Within DFT-LDA, CuSi₂ in Fm3̄m, No. 225 (remark: without LO-TO splitting) is found to have a top zone-centre optical mode of 240 cm^-1. Within PET-MAD-S 1.6 (machine-learned potential), ordered InBr₀.₈I₀.₂ in C2/m, No. 12 is found to have a formation energy per atom of -0.77 eV atom⁻¹. HfZr2VN4 in Cm was studied in PET-OMat-S (machine-learned potential), where its shear modulus (VRH average) equals 133.6 GPa, its Young's modulus (Voigt–Reuss–Hill average) equals 337.2 GPa, its Poisson's ratio (Hill) equals 0.262, its longitudinal sound velocity v_l (polycrystalline) equals 6.926 km/s, its v_t (polycrystal) equals 3.934 km/s and its Debye temperature (elastic) equals 581.2 K. Within MGGAC, Hf₃Ca₄O₁₀ in I4/mmm, No. 139 (on the lattice of Sr4Hf3O10) is found to have a hole effective mass (harmonic mean over directions) of 1.450 m0. B₄As₃N in P4̄3m, No. 215 was studied in r2SCAN meta-GGA, where its density equals 5.073 g cm⁻³, its nearest-neighbor distance averaged over all atoms equals 1.849 Å, its lattice parameter a equals 4.519 Å and its ⟨d_NN⟩ (N site, 4-fold coordination) equals 1.734 Å. BaAg2Sn3 in P6/mmm was studied in optB86b-vdW, where its DOS within ~0.2 eV of E_F equals 0.426 states/eV per atom. Ag₂GeSSe₂ in Cmc2₁, No. 36 was studied in r2SCAN meta-GGA, where its formation energy per atom equals -0.25 eV atom⁻¹. Within PET-OMat-S (machine-learned potential), Al₅Ni₂Co₂W in R3m, No. 160 is found to have a volume of 12.7 Å³ per atom. PdHf₂As₄ in P4̄m2, No. 115 was studied in TPSS, where its theoretical bandgap energy equals 0.00 eV. D019 Co₃Mo in P6₃/mmc, No. 194 (+1% biaxial strain in the (0001) plane) was studied in GGA-PBEsol, where its DOS within ~0.2 eV of E_F equals 0.825 states/eV per atom, its DOS spin polarization near E_F equals -2.43 %, its largest single-site spin moment (m_max) equals 0.314 μB, its E_strain equals 3.963 meV atom⁻¹ and its average in-plane stress (σ_xx + σ_yy)/2 (tensile > 0) equals 5.697 GPa. U2RuGa8 in P4/mmm (+2.4% uniaxial strain along [001]) was studied in DFT-LDA (remark: not the ground state; doubtful), where its volume equals 17.5 Å³ per atom. In the lab, unstrained U2RuGa8 (P4/mmm) shows a volume of 18.53 Å³/atom (diffraction). Within r2SCAN meta-GGA, BiSnIn in Fddd, No. 70 is found to have a DOS within ~0.4 eV of E_F of 0.486 states/eV per atom. Within HSEsol, ZnHg₂Cd₃Se₆ in P3m1, No. 156 is found to have a theoretical bandgap energy of 0.64 eV. Within r²SCAN+D3(BJ), W₃NbSe₇Te in P3m1, No. 156 (+1.5% uniaxial strain along [1-100]) is found to have a mean transverse normal strain of -0.353 %. ordered LaCo₂Si₀.₅Ge₀.₅N in Amm2, No. 38 (no spin) was studied in GGA-PBEsol, where its DOS within ~0.4 eV of E_F equals 0.847 states/eV per atom and its E − E(FM start) equals 5.03 meV per Co atom. Co₃PtSi₈ in Cmmm, No. 65 was studied in LAK, where its DOS within ~0.4 eV of E_F equals 0.251 states/eV per atom. Sb₄TeSe₃Cl₄ in P3m1, No. 156 (-2.4% biaxial strain in the (0001) plane, other dimensions held) was studied in HSE06+D3, where its theoretical minimum direct band gap equals 1.627 eV, its E_strain equals 6.402 meV atom⁻¹ and its average in-plane stress (σ_xx + σ_yy)/2 (tensile > 0) equals -1.445 GPa. Within HSE06 hybrid DFT, TiCoCuNi in F-43m (remark: doubtful: the cell is unstable against strain in DFT) is found to have a stiffness matrix element C11 of 110.8 GPa, a stiffness matrix element C12 of 227.5 GPa and a stiffness matrix element C44 of 100.3 GPa. TlOsCl₆ in R3̄m, No. 166 was studied in HSE06 hybrid DFT, where its net magnetization equals 0.00 Bohr magnetons per atom. Within GGA-PBEsol, Mn₃AsCl₂Br in Pm, No. 6 (-1.5% biaxial strain in the (010) plane) is found to have a lattice parameter a of 6.605 Å, a unit-cell edge length b of 3.907 Å, a lattice parameter c of 7.281 Å, a density of 3.451 g cm⁻³, a nearest-neighbor distance averaged over all atoms of 2.418 Å and a min. As–1NN distance of 2.441 Å. Fr4Mg2Se3S in Cm was studied in r2SCAN meta-GGA, where its lattice parameter a equals 16.30 Å, its unit-cell edge length b equals 6.772 Å, its lattice parameter c equals 7.727 Å, its density equals 5.258 g cm⁻³, its nearest-neighbor distance averaged over all atoms equals 3.004 Å and its interaxial angle β in the conventional cell equals 116.4 deg. Sn₂ScLa₂ in Immm, No. 71 was studied in r2SCAN meta-GGA, where its formation energy per atom equals -0.79 eV atom⁻¹. Within r2SCAN meta-GGA, WRb₄O₅ in I4, No. 79 is found to have a conduction-band effective mass of 0.60 m0. Pt₂Rh₃Fe₂ in C2/m, No. 12 was studied in GGA-PBEsol (remark: not the ground state), where its volume equals 13.5 Å³ per atom.